According to B3LYP, filled skutterudite LaP12Ru4 has a shear modulus (isotropic average) of 104 GPa, a polycrystalline elastic modulus E of 256 GPa, an isotropic Poisson's ratio of 0.229, a c11 of 285 GPa, a c12 of 93.8 GPa and a c13 of 93.8 GPa.
At the rev-vdW-DF2 level, BaO4S (Pnma, no. 62) shows a shear modulus (isotropic average) of 20.2 GPa, a polycrystalline elastic modulus E of 54.2 GPa, an isotropic Poisson's ratio of 0.344, a c11 of 95.7 GPa, a c12 of 52.3 GPa and a c13 of 34.2 GPa. In experiments on it, the shear modulus is 23.8 GPa (barite, isotropic polycrystal average), the Young's modulus is 57.8 GPa (barite, polycrystal, natural massive barite) and the Poisson's ratio is 0.33 (barite).
At the HSE06+D3 level, BaF4Mn (Cmc21, no. 36) shows a shear modulus (isotropic average) of 24.1 GPa, a polycrystalline elastic modulus E of 63.5 GPa, an isotropic Poisson's ratio of 0.319, a c11 of 143 GPa, a c12 of 39.4 GPa and a c13 of 59.8 GPa.
According to HSEsol, ThMn12-type Be12Ti has a shear modulus (isotropic average) of 151 GPa, a polycrystalline elastic modulus E of 329 GPa, an isotropic Poisson's ratio of 0.0870, a c11 of 383 GPa, a c12 of -4.1 GPa and a c13 of 25.2 GPa. Experiment gives it a shear modulus of 127 GPa (ceramic, ultrasonic velocity), a Young's modulus of 294.9 GPa (polycrystal, nanoindentation) and a Poisson's ratio of 0.099 (D2b).
According to r2SCANh, MnP-type CoP has a shear modulus (isotropic average) of 127 GPa, a polycrystalline elastic modulus E of 316 GPa, an isotropic Poisson's ratio of 0.246, a c11 of 403 GPa, a c12 of 112 GPa and a c13 of 97.2 GPa.
According to rev-vdW-DF2, Ni3Sn4 (C2/m) has a shear modulus (isotropic average) of 49.1 GPa, a polycrystalline elastic modulus E of 127 GPa, an isotropic Poisson's ratio of 0.295, a c11 of 181 GPa, a c12 of 68.1 GPa and a c13 of 62.9 GPa. Experimentally, it has a shear modulus of 50 GPa (293 K, from Young's modulus and Poisson's ratio measured in compression), a Young's modulus of 148 GPa (nanoindentation) and a Poisson's ratio of 0.33 (static compression test).
At the PBE level, orthorhombic SbZn (Pbca, no. 61) shows a shear modulus (isotropic average) of 28.4 GPa, a polycrystalline elastic modulus E of 70.9 GPa, an isotropic Poisson's ratio of 0.251, a c11 of 81.1 GPa, a c12 of 29.4 GPa and a c13 of 29.0 GPa. Experiment gives SbZn (Pbca) a shear modulus of 32.2 GPa (at 300 K, from ultrasonic elastic constants), a Young's modulus of 80.6 GPa (single crystal, 300 K, Hill average of ultrasonic elastic constants) and a Poisson's ratio of 0.253 (single crystal, 300 K, Hill average of ultrasonic elastic constants).
According to vdW-DF2, bixbyite In2O3 has a shear modulus (isotropic average) of 53.0 GPa, a polycrystalline elastic modulus E of 140 GPa, an isotropic Poisson's ratio of 0.317, a c11 of 200 GPa, a c12 of 90.1 GPa and a c13 of 90.1 GPa. As measured, In2O3 (phase not stated) has a Young's modulus of 160.03 GPa (film, 298 K, crystallised by plasma bombardment at -800 V bias, on glass, 30 nm indentation depth, nanoindentation).
According to PBEsol, hausmannite (Mn3O4) has a shear modulus (isotropic average) of 41.3 GPa, a polycrystalline elastic modulus E of 112 GPa, an isotropic Poisson's ratio of 0.360, a c11 of 242 GPa, a c12 of 101 GPa and a c13 of 101 GPa.
According to revTPSS, CaO has a shear modulus (isotropic average) of 78.7 GPa, a polycrystalline elastic modulus E of 191 GPa, an isotropic Poisson's ratio of 0.212, a c11 of 221 GPa, a c12 of 55.0 GPa and a c13 of 55.0 GPa. Measurements on it find a shear modulus of 80.59 GPa (B1), a Young's modulus of 181 GPa (polycrystal, 273 K), a Poisson's ratio of 0.22 (polycrystal, 273 K), a C11 of 219.4 GPa (Brillouin scattering) and a C12 of 60 GPa.
According to rVV10, cubic diamond (C) has a shear modulus (isotropic average) of 515 GPa, a polycrystalline elastic modulus E of 1101 GPa, an isotropic Poisson's ratio of 0.0691, a c11 of 1046 GPa, a c12 of 116 GPa and a c13 of 116 GPa. In experiments on it, the shear modulus is 534 GPa (diamond, natural diamond), the Young's modulus is 1200 GPa (diamond, 298 K), the Poisson's ratio is 0.07 (diamond, CVD), the C11 is 1079 GPa (single crystal, 300 K) and the C12 is 125 GPa (diamond, 300 K).
At the r²SCAN level, orthorhombic GaLaO3 shows a shear modulus (isotropic average) of 88.9 GPa, an isotropic Poisson's ratio of 0.288, a c11 of 285 GPa, a c12 of 109 GPa, a c33 of 333 GPa and a c44 of 103 GPa.
At the B3LYP level, LuMnO3 (P63cm, no. 185) shows a shear modulus (isotropic average) of 82.8 GPa, a polycrystalline elastic modulus E of 213 GPa, an isotropic Poisson's ratio of 0.288, a c11 of 237 GPa, a c12 of 112 GPa and a c13 of 125 GPa.
According to SCAN, rhombohedral As has a shear modulus (isotropic average) of 27.1 GPa, a polycrystalline elastic modulus E of 65.7 GPa, an isotropic Poisson's ratio of 0.212, a c11 of 140 GPa, a c12 of 46.3 GPa and a c13 of 28.3 GPa. In the lab, it shows a Young's modulus of 75.8 GPa, a C11 of 130.2 GPa (single crystal, ultrasonic pulse echo), a C12 of 30.3 GPa (single crystal, ultrasonic pulse echo) and a C13 of 64.3 GPa (trigonal, single crystal, 298 K).
At the HSEsol level, corundum-type Cr2O3 shows a shear modulus (isotropic average) of 129 GPa, a polycrystalline elastic modulus E of 330 GPa, an isotropic Poisson's ratio of 0.284, a c11 of 399 GPa, a c12 of 169 GPa and a c13 of 192 GPa. Measurements on it find a shear modulus of 129 GPa, a Young's modulus of 276 GPa (possibly elevated), a Poisson's ratio of 0.276 (α-Al2O3 type (trigonal), single crystal, 293 K, Hill average, ultrasonic pulse), a C11 of 374 GPa (single crystal), a C12 of 148 GPa (eskolaite, 298 K) and a C13 of 175 GPa (single crystal).
At the BLYP level, Bi2PbS4 (Pnma, no. 62) (remark: it relaxed far from the starting structure) shows a shear modulus (isotropic average) of 9.54 GPa, a polycrystalline elastic modulus E of 24.8 GPa, an isotropic Poisson's ratio of 0.297, a c11 of 26.8 GPa, a c12 of 8.2 GPa and a c13 of 0.5 GPa.
According to PBE, Cu2Y (Imma, no. 74) has a shear modulus (isotropic average) of 21.1 GPa, a polycrystalline elastic modulus E of 58.2 GPa, an isotropic Poisson's ratio of 0.380, a c11 of 127 GPa, a c12 of 57.3 GPa and a c13 of 86.3 GPa.
At the rev-vdW-DF2 level, PbAlO(BO3) (Pnma) shows a shear modulus (isotropic average) of 49.5 GPa, a polycrystalline elastic modulus E of 124 GPa, an isotropic Poisson's ratio of 0.252, a c11 of 84.5 GPa, a c12 of 34.7 GPa and a c13 of 86.3 GPa.
At the MS2 level, Lu (P63/mmc, no. 194) shows a shear modulus (isotropic average) of 34.9 GPa, a polycrystalline elastic modulus E of 85.5 GPa, an isotropic Poisson's ratio of 0.226, a c11 of 100 GPa, a c12 of 33.0 GPa and a c13 of 24.7 GPa. Measurements on it find a shear modulus of 27.1 GPa (hcp, 300 K), a Young's modulus of 68.6 GPa (hcp, 300 K), a Poisson's ratio of 0.261 (298 K), a C11 of 88.06 GPa (hcp, single crystal, 198 K), a C12 of 32 GPa (single crystal, ultrasonic) and a C13 of 28 GPa (single crystal, ultrasonic).
According to B3LYP, hcp Cd has a shear modulus (isotropic average) of 13.7 GPa, a polycrystalline elastic modulus E of 35.9 GPa, an isotropic Poisson's ratio of 0.313, a c11 of 71.7 GPa, a c12 of 39.8 GPa and a c13 of 18.5 GPa. In experiments on it, the shear modulus is 24.8 GPa (single crystal, maximum over crystal directions), the Young's modulus is 55 GPa (close-packed hexagonal), the Poisson's ratio is 0.3 (polycrystal, 295 K), the C11 is 114.5 GPa (single crystal, 300 K), the C12 is 39.8 GPa (single crystal, 298 K) and the C13 is 40.3 GPa (hcp (Mg type), single crystal).
At the optB86b-vdW level, beta-brass (CuZn) (Pm-3m) shows a shear modulus (isotropic average) of 32.9 GPa, a polycrystalline elastic modulus E of 90.7 GPa, an isotropic Poisson's ratio of 0.379, a c11 of 132 GPa, a c12 of 122 GPa and a c13 of 122 GPa. In experiments on it, the shear modulus is 36.9 GPa (298 K, Hill average of single-crystal elastic constants, ultrasonic), the Poisson's ratio is 0.356 (298 K, adiabatic, Hill average of single-crystal elastic constants, ultrasonic), the C11 is 129 GPa and the C12 is 109.1 GPa (beta-brass, single crystal, 298 K, ultrasonic pulsing). In experiments on CuZn (bcc), the Young's modulus is 98.067 GPa (polycrystal).
At the PBE+D3 level, hexagonal close-packed Mg shows a shear modulus (isotropic average) of 21.4 GPa, a polycrystalline elastic modulus E of 54.6 GPa, an isotropic Poisson's ratio of 0.274, a c11 of 69.0 GPa, a c12 of 30.4 GPa and a c13 of 22.0 GPa. In the lab, Mg (P63/mmc) shows a shear modulus of 17 GPa (hcp), a Young's modulus of 44.7 GPa (hexagonal, 298 K), a Poisson's ratio of 0.291, a C11 of 59.74 GPa (single crystal, 298 K, adiabatic, ultrasonic pulse), a C12 of 26.2 GPa (hexagonal, single crystal, 293 K, ultrasonic) and a C13 of 21.7 GPa (experimental value quoted from the AIP Handbook).
At the rev-vdW-DF2 level, CInZr2 MAX phase shows a shear modulus (isotropic average) of 85.4 GPa, a polycrystalline elastic modulus E of 208 GPa, an isotropic Poisson's ratio of 0.220, a c11 of 257 GPa, a c12 of 65.5 GPa and a c13 of 62.3 GPa.
According to PBE+D3, AlB2-type ZrB2 (P6/mmm) has a shear modulus (isotropic average) of 246 GPa, a polycrystalline elastic modulus E of 556 GPa, an isotropic Poisson's ratio of 0.131, a c11 of 591 GPa, a c12 of 55.0 GPa and a c13 of 129 GPa. Measurements on it find a shear modulus of 220 GPa (ceramic, >95% dense), a Young's modulus of 495 GPa (hexagonal, orientation average from single-crystal elastic constants), a Poisson's ratio of 0.15 (hexagonal), a C11 of 567.8 GPa (single crystal, 300 K), a C12 of 56.9 GPa (single crystal, 300 K) and a C13 of 121 GPa (hexagonal).
At the rVV10 level, cubic NiS2 shows a shear modulus (isotropic average) of 48.3 GPa, a polycrystalline elastic modulus E of 123 GPa, an isotropic Poisson's ratio of 0.276, a c11 of 147 GPa, a c12 of 64.0 GPa and a c13 of 64.0 GPa.
At the optB86b-vdW level, KAl3(SO4)2(OH)6 (R-3m) shows a shear modulus (isotropic average) of 53.8 GPa, a polycrystalline elastic modulus E of 127 GPa, an isotropic Poisson's ratio of 0.181, a c11 of 188 GPa, a c12 of 48.5 GPa and a c13 of 27.8 GPa.
According to vdW-DF-cx, filled skutterudite P12PrRu4 has a shear modulus (isotropic average) of 104 GPa, a polycrystalline elastic modulus E of 261 GPa, an isotropic Poisson's ratio of 0.251, a c11 of 313 GPa, a c12 of 105 GPa and a c13 of 105 GPa.
According to r2SCAN+rVV10, diamond cubic Sn has a shear modulus (isotropic average) of 25.7 GPa, a polycrystalline elastic modulus E of 64.9 GPa, an isotropic Poisson's ratio of 0.261, a c11 of 68.8 GPa, a c12 of 33.4 GPa and a c13 of 33.4 GPa. In the lab, it shows a C11 of 69 GPa (cubic, single crystal) and a C12 of 33 GPa (inelastic neutron scattering data). In the lab, Sn (I41/amd) shows a shear modulus of 20 GPa, a Young's modulus of 55 GPa (polycrystal, rolled) and a Poisson's ratio of 0.33 (293 K, annealed).
At the revPBE+D3 level, CaF2 (Fm-3m) shows a shear modulus (isotropic average) of 37.6 GPa, a polycrystalline elastic modulus E of 96.7 GPa, an isotropic Poisson's ratio of 0.287, a c11 of 152 GPa, a c12 of 37.5 GPa and a c13 of 37.5 GPa. Measurements on CaF2 (Fm-3m) find a shear modulus of 42.7 GPa (polycrystal, 298 K, Hill average computed from single-crystal elastic constants), a Young's modulus of 111 GPa (polycrystal, conventional grain size), a Poisson's ratio of 0.28 (fluorite), a C11 of 164.2 GPa (single crystal, 298 K) and a C12 of 43.98 GPa (single crystal, 298 K).
According to revPBE, zhangpeishanite (BaClF) has a shear modulus (isotropic average) of 15.5 GPa, a polycrystalline elastic modulus E of 40.4 GPa, an isotropic Poisson's ratio of 0.305, a c11 of 58.8 GPa, a c12 of 18.9 GPa and a c13 of 27.1 GPa. When it is measured, the C11 is 71.9 GPa (sound velocities), the C12 is 28.2 GPa (sound velocities) and the C13 is 31.9 GPa (sound velocities).
At the LDA level, InN shows a shear modulus (isotropic average) of 56.8 GPa, a polycrystalline elastic modulus E of 151 GPa, an isotropic Poisson's ratio of 0.328, a c11 of 230 GPa, a c12 of 116 GPa and a c13 of 97.2 GPa. In experiments on InN (P63mc), the C12 is 104 GPa (298 K). In experiments on InN (P63mc), the C11 is 225 GPa (film, grazing-incidence inelastic x-ray scattering) and the C13 is 108 GPa (film, grazing-incidence inelastic x-ray scattering).
At the rVV10 level, CrCuO2 (R-3m, no. 166) shows a shear modulus (isotropic average) of 52.4 GPa, a polycrystalline elastic modulus E of 141 GPa, an isotropic Poisson's ratio of 0.346, a c11 of 198 GPa, a c12 of 74.4 GPa and a c13 of 135 GPa. In the lab, CrCuO2 (R-3m) shows a C11 of 242 GPa (experimental value quoted from Aktas et al.).